Computed values

[DFT-PBE] phenacite-type Ge3N4, (0001) slab, 4.6 Å film: EA = 5.6 eV
[DFT-PBE] β-Ga2O3 (space group C2/m), (100) surface, 11.9 Å film: EA = 4.7 eV; vs measured: electron affinity 4 eV (single crystal, (100) face, photoemission spectroscopy)
[DFT-PBE] Ga5P3As2 (space group R3m), (11-20) surface, 5.9 Å film: surface energy γ = 0.7 J m-2
[PBE+D3(BJ)] CuI (space group P3m1): average electron effective mass = 0.21 m0; vs measured: CuI (F-43m): electron mass 0.3 m_e (quoted handbook value)
[GFN1-xTB (tight binding)] TaWMo2Se8 (space group P-6m2), neutral W-on-Mo antisite, 36-atom cell: density of states N(E) averaged over approximately EF ± 0.4 eV = 0.291 states/eV per atom
[DFT-PBE] TiTaSi4 (space group F222), (1 1 0) slab, 6.3 Å film: surface energy γ = 2.4 J m-2
[rev-vdW-DF2] SnPtS2Se2 (space group P2/m), 2D sheet, 2 layers: IP = 6.0 eV
[hybrid DFT (HSE06)] Al3P2As (space group Imm2), (1 0 0) slab, 5.9 Å film: IP = 6.0 eV
[LAK] NaMgBO3 (space group C2/c): theoretical max. energy gap near EF = 4.685 eV, theoretical energy separation between the highest filled and lowest empty states = 4.685 eV
[MACE-MPA-0+D3(BJ) (machine-learned potential)] Ge3N2O3 (space group Cmcm): formation energy from the elements = -1.0 eV/atom
[MACE-MPA-0 (machine-learned potential)] Hf3Zr2TiN6 (space group C2/m): minimum optical phonon frequency ω_min at the Γ point (imaginary modes negative) = 98.27 1/cm
[PET-OMAD-S+D3(BJ) (machine-learned potential)] In6Sb3PAs2 (space group P3m1): formation energy from the elements = 0.0 eV/atom
[DFT (r2SCAN)] ordered In0.5Ga0.5P0.5Sb0.5 (space group P3m1), (11-20) slab, 8.5 Å film: EA = 3.9 eV
[hybrid DFT (HSE06)] ordered Mg0.5Cd0.5Se (space group R3m): theoretical direct band gap = 2.342 eV
[HSE03] GeSb2Se2Te2 (space group R3m), sheet, 2 layers (remark: doubtful: the step to a band edge, which was taken from another method's bands, may not hold here): EA = 5.7 eV
[PET-MAD-S 1.6 (machine-learned potential)] Mo2WO9 (space group Cmmm): θD^el = 635.7 K
[DFT-PBE] Ta2NbGe6 (space group C222), (001) surface, 20.4 Å film: surface energy γ = 1.7 J m-2
[DFT-PBEsol] TiAlN2 (space group P3m1): c13 = 132.4 GPa, c33 = 315.1 GPa, c44 = 76.33 GPa, polycrystalline Poisson's ratio ν (Hill average) = 0.307, vL (polycrystal) = 9.159 km/s, shear sound speed (polycrystalline) = 4.830 km/s
[EAM (force field)] AgAl (space group R-3m) (remark: doubtful: it relaxed to a cell whose proportions differ from the given one's by over 8%): volume per atom = 17 A^3/atom
[PBE+D3(BJ)] TaSnSe4 (space group P-3m1): density of states N(E) averaged over approximately EF ± 0.4 eV = 0.312 states/eV per atom
[DFT-PBE] Ga4PN3 (space group P-43m) (remark: doubtful: it includes the strain energy of another functional's geometry): formation energy from the elements = -0.2 eV/atom
[DFT-PBEsol] Ta3Ti2C5 (space group C2/m), neutral C vacancy (V_C) (site 3 of 3), 30-atom cell, from the pure elements: ΔEf = 0.7 eV
[DFT-PBEsol] ordered Hf0.25Zr0.75O2 (space group Amm2), neutral Zr vacancy (V_Zr) (site 2 of 2), 24-atom cell, from the pure elements: ΔEf = 16.9 eV
[DFT-PBEsol] Ni3Cd2Sn2 (space group C2/m), In-on-Sn substitution (In_Sn), 25% In: density of states N(E) averaged over approximately EF ± 0.4 eV = 0.639 states/eV per atom